[r2SCAN] hexagonal GdPtSi (space group P-6m2): volume = 20.4 Å³/atom
[HSE06] AgZn2InS4 (space group Pmn21): volume = 22.2 Å³/atom
[r2SCAN+rVV10] orthorhombic CoCl2 (space group Pnnm): volume = 19.4 Å³/atom; vs experiment: CoCl2 (R-3m): volume = 21.09 Å³/atom (diffraction)
[PBE] orthorhombic RbAgNd2Se4 (space group Cmcm): volume = 29.9 Å³/atom
[r2SCAN+rVV10] trigonal AgCrP2Se6 (space group P-31c): volume = 23.4 Å³/atom
[r2SCAN+rVV10] hexagonal Na4Ra2SnAs4 (space group P6_3cm): volume = 31.3 Å³/atom
[r2SCAN] monoclinic Na2CdS2 (space group C2/m): volume = 23.1 Å³/atom
[r2SCAN+D4] CdSeO3·H2O (space group Ama2): volume = 12.3 Å³/atom; vs experiment: CdH2SeO4 (Pnma): volume = 12.27 Å³/atom (293 K, diffraction)
[PBE] Ba2IrCuGe2 (space group P21): volume = 25.9 Å³/atom
[r2SCAN] CoTiO3 (space group R3c): volume = 10.2 Å³/atom; vs experiment: CoTiO3 (R-3): volume = 10.31 Å³/atom (diffraction)
[r2SCAN+D4] monoclinic GaI3 (space group P2_1/c): volume = 41.7 Å³/atom; vs experiment: volume = 41.08 Å³/atom (diffraction)
[r2SCAN] Li2Cu3Al (space group P4/mmm): volume = 12.5 Å³/atom
[r2SCAN+U] Mg2Cr3O8 (space group P63mc): volume = 10.4 Å³/atom
[r2SCAN] orthorhombic Li4Mn2As3 (space group Imm2): volume = 18.1 Å³/atom
[HSEsol] tetragonal K2Hg6S7 (space group P-42_1m): volume = 25.7 Å³/atom
[r2SCAN] rhombohedral ZnSi(OH)6 (space group R3): volume = 7.1 Å³/atom